First-principles data

Formula; Symmetry; Case; Functional; Remark; Result; experiment
WS2; P63/mmc, #194; -3% biaxial strain parallel to (0001); PBE+D3(BJ); -; calculated smallest direct gap 2.169 eV; WS2 (P63/mmc): smallest direct gap = 1.97 eV (roughly, as the A exciton's energy, at an unstated temperature, by spectroscopic ellipsometry, on exfoliated multilayer flakes)
GaAl2As3; P3m1, #156; +1.5% biaxial strain parallel to (0001); GFN1-xTB (tight binding); -; "energy relative to the unstrained cell 3.788 meV/atom; mean in-plane stress, positive in tension 1.749 GPa"; -
WMo2ReS8; Cm, #8; -3% [010] uniaxial strain; r2SCAN+D3(BJ); -; "lattice constant a 25.42 Å; lattice constant b 3.069 Å; lattice constant c 5.540 Å; density 6.444 g/cm³; mean distance to the nearest neighbour 2.383 Å; shortest distance from Re to its first shell of neighbours 2.370 Å"; -
B1 ZnTe; -; -; CHGNet 0.3.0 (machine-learned potential); -; "longitudinal speed of sound in a polycrystal 2.962 km/s; transverse speed of sound in a polycrystal 1.250 km/s; elastic Debye temperature 145.4 K"; "ZnTe (F-43m): longitudinal speed of sound = 3.8 km/s (298 K); ZnTe (zincblende, F-43m): Debye temperature = 223 K (from elastic constants, low-temperature limit)"
Al2AsSb; P-4m2; -; DFT-PBEsol; -; "density 4.014 g/cm³; mean distance to the nearest neighbour 2.533 Å; lattice constant a 4.185 Å; lattice constant c 5.919 Å; mean distance from the Al site to its 4 nearest neighbours 2.565 Å"; -
Ti3WGe3Si5; P2, #3; -; DFT-r2SCAN; -; energy of formation -0.35 eV/atom; -
brookite TiO2; -; +1.6% biaxial strain parallel to (010), zero out-of-plane strain; MACE-MPA-0+D3(BJ) (machine-learned potential); -; "energy relative to the unstrained cell 7.154 meV/atom; mean in-plane stress, positive in tension 6.317 GPa"; -
Sn3S2Se4; R3, #146; P = 1 GPa; PET-MAD-S 1.6+D3(BJ) (machine-learned potential); -; volume 24.3 Å³/atom; -
Cs3LuBr6; Fm-3m, #225; P = 0.5 GPa; PET-OMAD-S (machine-learned potential); -; volume 41.9 Å³/atom; -
SnGe; F-43m; at 6 GPa; PET-OMat-S (machine-learned potential); -; volume 27.1 Å³/atom; -
NiAgCuAl; F-43m, #216; -; MS2; -; "density of states within about 0.2 eV of the Fermi level 0.391 states/eV per atom; mean Fermi velocity 8.672 10⁵ m/s"; -
SnGe6Pb; Pm, #6; +1% biaxial strain parallel to (100); DFT-r2SCAN; doubtful; density of states within about 0.2 eV of the Fermi level 0.079 states/eV per atom; -
Nb2TiWO8; Cm, #8; -; DFT-PBEsol; -; density of states within about 0.4 eV of the Fermi level 0.317 states/eV per atom; -
ordered W0.5Mo0.5O3; P21, #4; -; DFT-PBEsol; doubtful; mean electron mass 0.46 m_e; -
TiSi2O6; C222, #21; -; DFT-PBEsol; -; energy of formation -2.83 eV/atom; -
CoCu; P-6m2; -; DFT-r2SCAN; doubtful: it includes the strain energy of another functional's geometry; energy of formation 0.11 eV/atom; -